Computed values

perovskite MgGeO3, +1% biaxial strain in the (001) plane by SevenNet-l3i5 (machine-learned potential) => volume 10 Å³/atom; vs experiment: unstrained MgGeO3 (C2/c): volume = 10.88 Å³/atom (293 K, diffraction)
SnPb3O4 [#74] by rev-vdW-DF2 => volume 20 Å³/atom
wurtzite GaP, +1.2% uniaxial strain along [11-20] by PET-OMAD-S (machine-learned potential) => volume 20 Å³/atom; vs experiment: unstrained GaP (F-43m): volume = 20.24 Å³/atom (diffraction)
NbMoW2S8 [#156] by PBE+D3(BJ) => volume 18 Å³/atom
SiO2 [P6322] by rigid-ion Morse (force field) (remark: doubtful) => volume 17 Å³/atom; vs experiment: SiO2 (P3221): volume = 12.58 Å³/atom (298 K, diffraction)
ZrMgH6 [#166] by PET-MAD-S 1.6 (machine-learned potential) => volume 7 Å³/atom
Tl2SbBi [P4/mmm], -2% uniaxial strain along [001] by PET-OMAD-S (machine-learned potential) => volume 29 Å³/atom
ordered Hf0.5Zr0.5Se2 [#59] by SevenNet-0+D3(BJ) (machine-learned potential) => volume 23 Å³/atom
SnZnH6 [#74] by DFT (PBE) => volume 15 Å³/atom
SnSi2O6 [#21] by PET-OMat-S (machine-learned potential) => volume 17 Å³/atom
TiBaO3 [#87] by DFT (r2SCAN) => volume 15 Å³/atom; vs experiment: TiBaO3 (R3m): volume = 12.83 Å³/atom (diffraction)
Ti2PbCaO6 [#25] by MACE-MPA-0 (machine-learned potential) (remark: doubtful: it relaxed to a cell whose proportions differ from the given one's by over 8%) => volume 14 Å³/atom